Simulation summary

Within PET-MAD-S 1.6 (machine-learned potential), W6GaAl [Pm-3] (+2.4% uniaxial strain along [110]) is found to have an atomic volume of 15.5 Å³/atom. Ca<sub>6</sub>BiSiN<sub>2</sub> [Fm-3m] was studied in PET-OMat-S (machine-learned potential), where its atomic volume equals 23.0 Å³/atom. Within DFT (PBEsol), ordered Sn<sub>0.25</sub>Ge<sub>0.5</sub>Si<sub>0.25</sub>O<sub>2</sub> [P2/m] is found to have an atomic volume of 9.7 Å³/atom. Within revTPSS, ordered GaP<sub>0.5</sub>As<sub>0.5</sub> [P3m1] is found to have an atomic volume of 21.5 Å³/atom. Within rigid-ion Morse (force field), ZrSi2O6 [C222] (at 1.5 GPa) is found to have an atomic volume of 17.5 Å³/atom. Ge<sub>3</sub>C [P2<sub>1</sub>/m] was studied in DFT (PBE), where its atomic volume equals 18.0 Å³/atom. AgCu<sub>3</sub>O<sub>2</sub> [R-3m] (at 8 GPa) was studied in vdW-DF-cx, where its atomic volume equals 13.0 Å³/atom. AuZn [R-3m] was studied in MACE-MPA-0 (machine-learned potential), where its atomic volume equals 16.7 Å³/atom. As measured, AuZn (Pm-3m) has a volume of 15.48 Å³/atom (diffraction).